Compound	Symmetry	Method	Result	expt.
SrAcVTcO6	P2_1/m, No. 11	r²SCAN	largest atomic moment 1.45 μB; magnetisation 0.09 T; lead of parallel spins over the best other order -247 meV per magnetic atom	-
Na2MnCl4	P4_2/mmc, No. 131	r²SCAN+U	largest atomic moment 4.50 μB; magnetisation 0.00 T; lead of parallel spins over the best other order -5 meV per magnetic atom	-
Cr3O(SeO3)2F5	P1, No. 1	r²SCAN+rVV10	largest atomic moment 2.31 μB; magnetisation 0.00 T; lead of parallel spins over the best other order -1 meV per magnetic atom	-
ZnFe3O2(PO4)2	P2_1/c, No. 14	r²SCAN+U	largest atomic moment 3.91 μB; magnetisation 0.00 T; lead of parallel spins over the best other order -81 meV per magnetic atom	-
Fe3Sn	Pm-3m, No. 221	r²SCAN	largest atomic moment 2.81 μB; magnetisation 1.65 T; size of the spin polarisation at Fermi level 14 %	Fe3Sn (P63/mmc): ordered moment = 2.2 μB (for Fe, saturation magnetisation), saturation magnetisation = 1.48 T (300 K)
Pa3NbSb5	P6_3/mcm, No. 193	r²SCAN+rVV10	largest atomic moment 0.90 μB; magnetisation 0.18 T; size of the spin polarisation at Fermi level 11 %; lead of parallel spins over the best other order 6 meV per magnetic atom	-
MgMnIrSn	F-43m, No. 216	r²SCAN	largest atomic moment 3.90 μB; magnetisation 0.71 T; size of the spin polarisation at Fermi level 97 %; lead of parallel spins over the best other order 38 meV per magnetic atom	-
Fe5SnS8	R-3m, No. 166	r²SCAN	largest atomic moment 3.36 μB; magnetisation 0.11 T; size of the spin polarisation at Fermi level 25 %; lead of parallel spins over the best other order -317 meV per magnetic atom	-
Mn5Si3	P6_3/mcm, No. 193	PBE	largest atomic moment 2.65 μB; magnetisation 0.00 T; size of the spin polarisation at Fermi level 0.0 %; lead of parallel spins over the best other order -7 meV per magnetic atom	ordered moment = 2.3 μB (for Mn, the largest of the sites' moments)
MoBr3	R-3c	r²SCAN+rVV10	largest atomic moment 2.05 μB; magnetisation 0.00 T; lead of parallel spins over the best other order -33 meV per magnetic atom	-
Mn3Pd2F10	P21/c	r²SCAN+U	largest atomic moment 4.23 μB; magnetisation 0.00 T; lead of parallel spins over the best other order -67 meV per magnetic atom	-
orthorhombic CoTe2	Pnnm	r²SCAN+rVV10	largest atomic moment 1.15 μB; magnetisation 0.18 T; size of the spin polarisation at Fermi level 100 %; lead of parallel spins over the best other order 87 meV per magnetic atom	-
CsFeSnS3	Fmm2, No. 42	r²SCAN+rVV10	largest atomic moment 3.30 μB; magnetisation 0.00 T; lead of parallel spins over the best other order -398 meV per magnetic atom	-
Mn2F7	P2_1/m, No. 11	r²SCAN+rVV10	largest atomic moment 3.23 μB; magnetisation 0.00 T; lead of parallel spins over the best other order -1 meV per magnetic atom	-
RbKCoO3	Aem2	r²SCAN+U	largest atomic moment 2.84 μB; magnetisation 0.00 T; lead of parallel spins over the best other order -308 meV per magnetic atom	-
MnSc2Se4	Fd-3m	r²SCAN+rVV10	largest atomic moment 4.28 μB; magnetisation 0.00 T; lead of parallel spins over the best other order -5 meV per magnetic atom	ordered moment = 3.57 μB (for Mn, 1.25 K, neutron powder diffraction), saturation moment per atom = 0.6786 μB (single crystal, in a saturating field, 0.5 K, pulsed-field magnetization to 23 T)